r²SCAN+rVV10 gives VW2CN2 (space group C2) (at 5 GPa) a DOS within ~0.2 eV of EF of 0.336 states/eV per atom.

PBEsol predicts that ordered In0.6Al0.4P0.4Sb0.6 (space group R3m, No. 160) (+1.5% uniaxial strain parallel to [1-100]) (remark: without LO-TO splitting) has a highest optical phonon frequency at Γ of 401 cm⁻¹.

HSE06 predicts that HfCo3Zn2 (space group P4/mmm, No. 123) (fixed VCo3Zn2 cell) has a DOS within ~0.2 eV of EF of 0.305 states/eV per atom.

PBEsol predicts that Hg6Se4TeS (space group Cm) has a modulus of rigidity (Hill average) of 14.09 GPa, a Hill Young's modulus EH of 38.66 GPa, a highest zone-center phonon frequency of the computed cell of 243.3 cm⁻¹, an energy relative to the composition-weighted average of Hg3Se2Te and Hg3Se2S in their P3m1 forms of 0.564 meV per atom, a ν (Hill average) of 0.372 and a speed of sound (longitudinal, polycrystalline) of 2.940 km s⁻¹.

HSE06 gives baddeleyite-type NbNO (space group P21/c) (+1.5% biaxial strain in the (010) plane, other dimensions held) a calculated band-gap energy of 2.92 eV. Measurements on NbNO (P21/c) find a band gap of 2.1 eV (film).

r2SCAN gives MgGeN2 (space group P63/mmc, No. 194) (fixed FeGeN2 cell) (remark: without LO-TO splitting) a highest optical phonon frequency at Γ of 962 cm⁻¹.

TASK gives Pd2In3 (space group P-3m1) (+1% uniaxial strain along [11-20]) a calculated band-gap energy of 0.00 eV.

EAM (force field) predicts that γ′-Ni3Al ((110) biaxial strain, ε = +3.6%) (remark: without LO-TO splitting) has a highest optical phonon frequency at Γ of 373 cm⁻¹.